Simulation summary

Formula & Symmetry & Case & Method & Volume [Å^3/atom] & measured \\
\hline
Ta2S5 & P2/m & at 3 GPa & PBEsol & 23.0 & - \\
Cd6SSe2Te3 & C2/m, #12 & - & PBEsol & 24.3 & - \\
CuSe & P4/nmm, #129 & - & PBE+D3(BJ) & 18.1 & CuSe (P63/mmc): volume = 19.31 Å³/atom (diffraction) \\
cubic ZrCdO3 & - & - & PBEsol & 13.7 & - \\